Q: What does DFT-LDA give for rutile GeO2 (P42/mnm)?
A: The average volume per atom is 9.4 Å³ per atom.
Experimentally, it has a volume of 9.22 Å³/atom (diffraction).

Q: What does r2SCAN meta-GGA give for GeSiS2Se2 (P1) (P1 order with 67% unlike pairs)?
A: The average volume per atom is 25.3 Å³ per atom.

Task: estimate the DFT (PBE) result for tantalum(V) oxide (Pmmn) (+0.5% biaxial strain parallel to (001)).
Answer: average volume per atom 14.3 Å³ per atom
In experiments on unstrained Ta2O5 (Pmmm), the volume is 12.73 Å³/atom (diffraction).

Task: estimate the MACE-MPA-0 (machine-learned potential) result for NiTiSi4 (R-3m) (-0.5% uniaxial strain parallel to [11-20]).
Answer: average volume per atom 14.7 Å³ per atom

Task: estimate the DFT (PBEsol) result for NbMo5 (Cmmm) (+2% biaxial strain in the (001) plane).
Answer: average volume per atom 16.0 Å³ per atom

Task: estimate the PET-OMat-S (machine-learned potential) result for Al2Ni3Ti3 (Pm).
Answer: average volume per atom 13.8 Å³ per atom

Task: estimate the SCAN result for cubic cesium lead tribromide.
Answer: average volume per atom 41.5 Å³ per atom
In the lab, CsPbBr3 (Pm-3m) shows a volume of 40.45 Å³/atom (diffraction).

Task: estimate the r²SCAN+rVV10 result for HfMoS4 (P-6m2).
Answer: average volume per atom 20.0 Å³ per atom

Q: What does GFN1-xTB (tight binding) give for Si7Ge4Sn3 (Cm) (+2.4% biaxial strain parallel to (010))?
A: The average volume per atom is 25.2 Å³ per atom.

Task: estimate the DFT (PBE) result for AlBP2 (P3m1).
Answer: average volume per atom 16.1 Å³ per atom

Task: estimate the DFT (PBEsol) result for Cd3SSe2 (Cm) (-1% uniaxial strain parallel to [001]).
Answer: average volume per atom 27.0 Å³ per atom

Task: estimate the DFT (PBE) result for B2 CoTi (Pm-3m) (-0.75% uniaxial strain parallel to [111]) (remark: doubtful).
Answer: average volume per atom 13.1 Å³ per atom

Task: estimate the r2SCAN meta-GGA result for WTaSi2C4 (P3m1) (-1.6% biaxial strain parallel to (0001)).
Answer: average volume per atom 11.7 Å³ per atom

Q: What does DFT (PBEsol) give for LiGeTaO5 (C2/c) (+1.2% uniaxial strain parallel to [010])?
A: The average volume per atom is 12.7 Å³ per atom.
When unstrained LiGeTaO5 (C2/c) is measured, the volume is 12.53 Å³/atom (293 K, diffraction).

Q: What does PET-MAD-S 1.6+D3(BJ) (machine-learned potential) give for ordered InP0.75As0.25 (Pm)?
A: The average volume per atom is 26.0 Å³ per atom.

Task: estimate the PET-OMAD-S (machine-learned potential) result for Sn3Ge3Si2 (Pmm2).
Answer: average volume per atom 26.2 Å³ per atom

Task: estimate the DFT-LDA result for 1T-titanium ditelluride (P-3m1).
Answer: average volume per atom 24.7 Å³ per atom
Experimentally, it has a volume of 26.76 Å³/atom (diffraction).

Q: What does r2SCAN meta-GGA give for ordered Zr0.5Hf0.5C (P4/mmm)?
A: The average volume per atom is 12.8 Å³ per atom.

Q: What does PET-MAD-S 1.6 (machine-learned potential) give for AuKBr2 (P-3m1)?
A: The average volume per atom is 29.3 Å³ per atom.

Task: estimate the non-SCC DFTB (tight binding) result for w-boron nitride (P63mc) (+3% uniaxial strain parallel to [0001]).
Answer: average volume per atom 6.5 Å³ per atom
As measured, unstrained BN (F-43m) has a volume of 5.91 Å³/atom (diffraction).

Task: estimate the DFT (PBEsol) result for rock-salt magnesium sulphide (-1% uniaxial strain parallel to [001]).
Answer: average volume per atom 17.3 Å³ per atom
Measurements on unstrained MgS (Fm-3m) find a volume of 17.61 Å³/atom (diffraction).

Q: What does MACE-MPA-0 (machine-learned potential) give for tetragonal tungstic oxide (P4/nmm) (-1% biaxial strain parallel to (100))?
A: The average volume per atom is 14.3 Å³ per atom.
As measured, unstrained WO3 (P4/nmm) has a volume of 13.83 Å³/atom (diffraction).

Q: What does GFN1-xTB (tight binding) give for W3NbSe8 (Imm2) (-1.5% uniaxial strain parallel to [001])?
A: The average volume per atom is 18.3 Å³ per atom.

Q: What does PET-MAD-S 1.6 (machine-learned potential) give for GaIn2As3 (P63mc)?
A: The average volume per atom is 26.6 Å³ per atom.

Task: estimate the PET-OMat-S (machine-learned potential) result for ordered GaP0.5As0.5 (P3m1) (P3m1 configuration, 33% heteroatomic pairs).
Answer: average volume per atom 22.3 Å³ per atom

Q: What does DFT (PBE) give for wurtzite magnesium telluride?
A: The average volume per atom is 34.5 Å³ per atom.
As measured, it has a volume of 32.42 Å³/atom (diffraction).

Q: What does DFT (PBEsol) give for VNaSe2 (R-3m)?
A: The average volume per atom is 20.2 Å³ per atom.

Q: What does PET-MAD-S 1.6 (machine-learned potential) give for ThCr2Si2-type Ni2KSe2 (external pressure of 3 GPa)?
A: The average volume per atom is 18.7 Å³ per atom.
Experiment gives Ni2KSe2 (I4/mmm) at ambient pressure a volume of 20.49 Å³/atom (300 K, diffraction).

Q: What does DFT-LDA give for La3PbN (Pm-3m) (at 1 GPa)?
A: The average volume per atom is 25.6 Å³ per atom.

Task: estimate the MACE-MPA-0 (machine-learned potential) result for carbon dioxide (I-4m2).
Answer: average volume per atom 8.3 Å³ per atom
Measurements on CO2 (Pa-3) find a volume of 14.82 Å³/atom (150 K, diffraction).

Q: What does Tersoff (force field) give for low quartz (silicon dioxide)?
A: The average volume per atom is 13.7 Å³ per atom.
As measured, it has a volume of 12.56 Å³/atom (298 K, diffraction).

Task: estimate the DFT (PBE) result for Ti2BiKO6 (I-42m).
Answer: average volume per atom 12.1 Å³ per atom